First-principles data

Calculations on tetragonal PbTiO3 (P4mm, tetragonal) with r2SCAN yield a computed band gap of 2.16 eV. Calculations on Al2 C1 N2 Ti5 (R-3m, rhombohedral) with HSE06 yield a computed band gap of 0.00 eV. With r2SCAN, we obtain for Ba8 Ge1 O72 Te7 W16 (Cm, monoclinic) a computed band gap of 3.16 eV. With HSE06, we obtain for Bi1 Fe1 Mg2 O6 (R3, rhombohedral) a computed band gap of 2.67 eV. Calculations on Al4 Ca1 O8 Pb1 (P21, monoclinic) with G0W0 with spin-orbit coupling yield a computed band gap of 5.88 eV. With r2SCANh, we obtain for Bi8 Nb1 O48 Sr16 Y7 (P1, triclinic) a computed band gap of 1.30 eV. With HSE06, we obtain for Ca1 Cu1 O4 V1 (Cmcm, orthorhombic) a computed band gap of 2.46 eV. With HSE06, we obtain for Ba3 Fe3 O14 Si2 Ta1 (P321, trigonal) a computed band gap of 4.15 eV. With r2SCAN, we obtain for BeAl2SiP4 (I-42m) a computed band gap of 1.64 eV. With HSE06, we obtain for In2 Mg3 Se6 (R3, rhombohedral) a computed band gap of 2.00 eV. With r2SCAN, we obtain for B1 C5 Ga6 Ta18 (C2/m, monoclinic) (NM calculation) a computed band gap of 0.00 eV. Calculations on Ag1 As7 In8 S32 (P1, triclinic) with HSE06 yield a computed band gap of 1.19 eV. With HSEsol, we obtain for O12 Sc4 Ti3 (P-1, triclinic) a computed band gap of 4.60 eV. With DD-r2SCANH with spin-orbit coupling, we obtain for Bi1 In1 O3 (Pna21, orthorhombic) a computed band gap of 4.36 eV. With HSE06+D3, we obtain for O21 S6 Sb2 (P-1, triclinic) a computed band gap of 6.09 eV. With GW (G0W0 from r2SCAN), we obtain for ScB3O6 (C2) (start: r²SCAN) a computed band gap of 8.16 eV. With HSE06, we obtain for La3BiS6 (P21/m) a computed band gap of 1.78 eV. Calculations on Cu2 Mg1 Sn1 Te4 (I-42m, tetragonal) with HSE06 yield a computed band gap of 0.99 eV. Calculations on FeSb3C8N8H20F24 (P1, triclinic) with HSE06 yield a computed band gap of 3.72 eV. With HSE06, we obtain for Mn1 O32 Y15 (Cm, monoclinic) a computed band gap of 3.35 eV. With HSE06, we obtain for Ca3 O32 Pd1 V12 (P-1, triclinic) a computed band gap of 2.15 eV. Calculations on HgMoO4 (C2/c) with DD-r2SCANH with spin-orbit coupling yield a computed band gap of 4.12 eV. With r2SCANh, we obtain for Ag8 Ca1 Cd3 Ga8 S32 Zn12 (P1, triclinic) a computed band gap of 2.73 eV. Calculations on Al4Se3 (Pnnm) with r2SCAN+rVV10 yield a computed band gap of 0.45 eV. Calculations on orthorhombic La2Ti2O7 (Cmc21, orthorhombic) with r2SCAN yield a computed band gap of 3.28 eV. In the lab, La2Ti2O7 (P21) shows an optical gap of 4.05 eV (from a Tauc plot, at an unstated temperature, by diffuse reflectance, on a powder). Calculations on Bi2 Ge1 O5 (Cmc21, orthorhombic) with DD-r2SCANH with spin-orbit coupling yield a computed band gap of 4.15 eV. In the lab, Bi2 Ge1 O5 (orthorhombic, Cmc21) shows an optical gap of 3.35 eV (powder, nanostructure, from absorption edge near 370 nm, nanosheet microflowers, UV-vis diffuse reflectance). With HSE06, we obtain for CaBi2Ta2O9 (Cmc21) a computed band gap of 4.21 eV. Calculations on ordered Mg0.5Cd0.25Zn0.25S (I-42m, tetragonal) with DD-r2SCANH with spin-orbit coupling yield a computed band gap of 4.25 eV. With HSE06, we obtain for Ba2Ti3O8 (C2/m) a computed band gap of 4.32 eV. Calculations on ordered AgInSe0.5S1.5 (C2, monoclinic) with HSE06 yield a computed band gap of 1.35 eV. With r2SCAN+rVV10, we obtain for Al2 Si1 Te1 (I-42d, tetragonal) a computed band gap of 1.22 eV. Calculations on As2 Yb1 Zn2 (P-3m1, trigonal) with r2SCAN yield a computed band gap of 0.00 eV.